Calculated properties

| crystal | symmetry | system | theory | remark | result | lab value |
|---|---|---|---|---|---|---|
| Zr8AgAuIn2 | C2/m, monoclinic | - | DFT-PBEsol | - | frequency of the lowest Γ-point optical mode (negative values denote imaginary frequencies) 72.83 cm⁻¹ | - |
| CdHg4S3Te2 | Cm, monoclinic | - | DFT-r2SCAN | - | volume 29.4 A^3/atom | - |
| Cu2ZnSiS2Se2 | Fmm2, orthorhombic | P = 6 GPa | DFT-r2SCAN | - | calculated E_g^dir 1.514 eV | - |
| Mo3Ru | P2/m, monoclinic | - | PET-OMat-S (machine-learned potential) | - | ΔE_f 0.12 eV per atom | - |
| Ta2Mo3Ni | R-3m | - | DFT-PBEsol | - | frequency of the lowest Γ-point optical mode (negative values denote imaginary frequencies) 88.87 cm⁻¹; 300 K lattice-scattering resistivity in the basal plane 67.27 μΩ-cm; phonon contribution to the c-axis resistivity at room temperature 80.90 μΩ-cm; λ_ep 0.956; electron mean free path (EMFP) at room temperature 1.508 nm | - |
| MgZn5S4Se2 | P3m1, trigonal | under biaxial strain of -2% in the (0001) plane | MACE-MPA-0 (machine-learned potential) | - | volume 21.3 A^3/atom | - |
| Hg2Zn3SSe4 | R3m, rhombohedral | under biaxial strain of +2.4% in the (11-20) plane | Stillinger-Weber (force field) | - | frequency of the lowest Γ-point optical mode (negative values denote imaginary frequencies) 33.72 cm⁻¹ | - |
| Ba2AgAuSb2 | Pc | - | DFT-r2SCAN | without LO-TO splitting | maximum zone-center phonon frequency (no LO-TO splitting) 158 cm⁻¹ | - |
| InAl2P2As | Cm | - | DFT (LDA) | - | polycrystalline longitudinal sound velocity 5.923 km s⁻¹; transverse wave speed c_T in a polycrystalline solid 3.266 km s⁻¹; θ_D from the mean sound velocity 385.5 K | - |
| Sr3Sc2O5Te | P4/mmm, tetragonal | - | MACE-MPA-0 (machine-learned potential) | - | arithmetic mean of the Voigt and Reuss shear moduli 44.98 GPa; VRH Young's modulus 114.3 GPa; stiffness matrix element C11 157.3 GPa; stiffness matrix element C12 89.01 GPa; stiffness matrix element C13 42.54 GPa; stiffness matrix element C33 113.1 GPa | - |
| ZrSnO4 | Cmmm, orthorhombic | - | PET-OMAD-S (machine-learned potential) | - | volume 12.5 A^3/atom | - |
| SrYCuS3 | Cmcm, orthorhombic | - | DFT (LDA) | - | calculated electronic band gap 1.08 eV | - |
| HfPtS4 | P-3m1 | +1% biaxial strain in the (0001) plane | rVV10 | - | frequency of the lowest Γ-point optical mode (negative values denote imaginary frequencies) 28.05 cm⁻¹ | - |
| Rh2NiAl | P4/mmm, tetragonal | - | AM05 | - | N(E) within ~0.2 eV of E_F 0.970 states/eV per atom; average band velocity magnitude at E_F 2.708 10⁵ m/s | - |
| InAlN2 | R-3m, rhombohedral | under biaxial strain of +3.6% in the (0001) plane | DFT-PBEsol | without LO-TO splitting | maximum zone-center phonon frequency (no LO-TO splitting) 561 cm⁻¹ | - |
| α-Co | P63/mmc, hexagonal | - | AM05 | - | volume 10.3 A^3/atom | volume 11.08 Å³/atom (diffraction) |